compound; symmetry; lab value; theory; remark; V/N [Å3/atom]
HfO8Si2Sn; I-4m2; -; SevenNet-0 (machine-learned potential); -; 11.1
CaPbHfTiO6; Pm; -; GGA-PBEsol; -; 13.1
β-quartz GeO2; P6222; GeO2 (P42/mnm): volume = 9.26 Å³/atom (diffraction); MACE-MPA-0+D3(BJ) (machine-learned potential); -; 16.5
CoFeTe2; Imm2; -; SevenNet-l3i5 (machine-learned potential); -; 17.4
H2Li2O5S; P21; volume = 10.33 Å³/atom (diffraction); MACE-MPA-0 (machine-learned potential); -; 11.1
Ag2O24P6TeTi3; R3; -; MACE-MPA-0 (machine-learned potential); -; 13.7
In2BrI; C2/m; -; GGA-PBEsol; -; 32.6
GeSiSn2; R3m; -; GGA-PBE; -; 28.9
iron (Fe); Fm-3m; volume = 11.58 Å³/atom (diffraction); GGA-PBEsol; -; 9.9
Ge2Sb4Se3Te5; Cm; -; optB88-vdW; -; 31.2
H2Li2Pd; Fmmm; -; GGA-PBE; doubtful: it relaxed to a cell whose proportions differ from the given one's by over 8%; 10.0
α-tungsten monoboride; I41/amd; volume = 10.27 Å³/atom (diffraction); r²SCAN; -; 10.4